{"formula": "CoNi6Ga", "sg": "P4/mmm", "xc": "MACE-MPA-0 (machine-learned potential)", "Voigt–Reuss–Hill shear modulus [GPa]": 90.56, "E_VRH [GPa]": 235.1, "elastic stiffness constant C11 [GPa]": 275.2, "elastic stiffness constant C12 [GPa]": 155.2, "elastic stiffness constant C13 [GPa]": 156.5, "elastic stiffness constant C33 [GPa]": 260.3}
{"formula": "W7Ti2", "sg": "P-3m1, No. 164", "xc": "SCAN", "near-Fermi-level density of states (DOS, window half-width ≈ 0.2 eV) [states/eV per atom]": 0.716}
{"formula": "InVTiC", "sg": "P63mc, No. 186", "xc": "HSE03", "computed bandgap energy [eV]": 0.00}
{"formula": "Rb2NiF4", "sg": "I4/mmm", "case": "spins up-up-down", "xc": "r2SCAN", "net magnetic moment μ [Bohr magnetons per atom]": 0.10}
{"formula": "CuAl2-type iron digermanide", "xc": "rVV10", "DOS spin polarization near EF [%]": -12.56, "max. atomic spin moment ms [μB]": 1.280, "experiment": "ordered moment 1.2 μB (tetragonal Al2Cu type, for Fe)"}
{"formula": "1T-Nb2CS2", "sg": "P-3m1", "case": "+2.25% shear strain between [1-100] and [0001]", "xc": "r2SCAN+D3(BJ)", "computed bandgap energy [eV]": 0.00, "experiment": "unstrained Nb2CS2 (MXene): band gap 0 eV (a metal, no gap)"}
{"formula": "MnMg2As2O8", "sg": "P-1, No. 2", "xc": "PBEsol", "remark": "doubtful", "mh* (harmonic average over directions) [m_e]": 4.496}
{"formula": "CsAsCl6", "sg": "F-43m, No. 216", "xc": "HSE06", "computed bandgap energy [eV]": 2.55}
{"formula": "HgCd2PbSe4", "sg": "Ama2, No. 40", "xc": "PET-OMat-S (machine-learned potential)", "speed of sound (shear waves, polycrystal) [km/s]": 1.075, "Debye characteristic temperature from elastic data [K]": 113.6}
{"formula": "Pt7MnSi2", "sg": "I4/mmm, No. 139", "case": "uniaxial [001] strain of -2%", "xc": "PBEsol", "mean strain normal to the load axis [%]": 0.727}
{"formula": "AlCu2W", "sg": "P4/mmm, No. 123", "xc": "r2SCAN", "near-Fermi-level density of states (DOS, window half-width ≈ 0.2 eV) [states/eV per atom]": 0.233, "mean Fermi speed [10⁵ m/s]": 7.355}
{"formula": "Mg2CoCu3O6", "sg": "Pm", "case": "spins parallel", "xc": "r2SCAN", "near-Fermi-level density of states (DOS, window half-width ≈ 0.4 eV) [states/eV per atom]": 0.345, "DOS spin polarization near EF [%]": 4.81, "max. atomic spin moment ms [μB]": 2.397}
{"formula": "CaIrFeGe2", "sg": "I-4m2", "xc": "PET-OMat-S (machine-learned potential)", "lowest zone-center optical phonon frequency (negative if imaginary) [1/cm]": 106.5}
{"formula": "C10H5ClO3", "sg": "P-1, No. 2", "case": "at 2 gigapascals", "xc": "rVV10", "remark": "doubtful", "mh* (harmonic average over directions) [m_e]": 7.152}
{"formula": "C12H18Cd2Cl4N6Se2", "sg": "P-1, No. 2", "xc": "r2SCAN+D3(BJ)", "remark": "doubtful", "electron effective mass m* [m_e]": 3.09}
{"formula": "cupric molybdate", "sg": "P2/c, No. 13", "xc": "PBEsol", "near-Fermi-level density of states (DOS, window half-width ≈ 0.4 eV) [states/eV per atom]": 0.414, "DOS spin polarization near EF [%]": -50.92, "max. atomic spin moment ms [μB]": 0.588}
{"formula": "Pb2C", "sg": "Fm-3m, No. 225", "xc": "vdW-DF-cx", "near-Fermi-level density of states (DOS, window half-width ≈ 0.2 eV) [states/eV per atom]": 0.136}
{"formula": "TaLaN2O", "sg": "Fmmm, No. 69", "case": "uniaxial [100] strain of -1.5%", "xc": "mBJ", "computed bandgap energy [eV]": 1.42, "experiment": "unstrained TaLaN2O (phase not stated): optical gap 2.0 eV (powder, diffuse reflectance onset)"}
{"formula": "Y3TiO", "sg": "Pm-3m", "case": "on the lattice of Y3ZrO", "xc": "SevenNet-l3i5 (machine-learned potential)", "aggregate compressional wave velocity VP [km/s]": 4.555, "speed of sound (shear waves, polycrystal) [km/s]": 2.264, "Debye characteristic temperature from elastic data [K]": 269.1}
{"formula": "1T-zirconium(IV) telluride", "xc": "r2SCAN+D3(BJ)", "cell volume per atom [Å³ per atom]": 30.7}
{"formula": "Cu3BeS4", "sg": "P-43m, No. 215", "xc": "AM05", "cell volume per atom [Å³ per atom]": 16.2}
{"formula": "Ni2Pt3", "sg": "P-1, No. 2", "case": "nonmagnetic calculation", "xc": "HSE06", "computed bandgap energy [eV]": 0.00}
{"formula": "AgCuBa2Sb2", "sg": "P-6m2, No. 187", "case": "uniaxial [11-20] strain of +2%", "xc": "r2SCAN", "cell volume per atom [Å³ per atom]": 30.9}
{"formula": "CsICl6", "sg": "R-3, No. 148", "xc": "r2SCAN", "remark": "doubtful: two programs disagree under PBEsol", "mh* (harmonic average over directions) [m_e]": 2.094}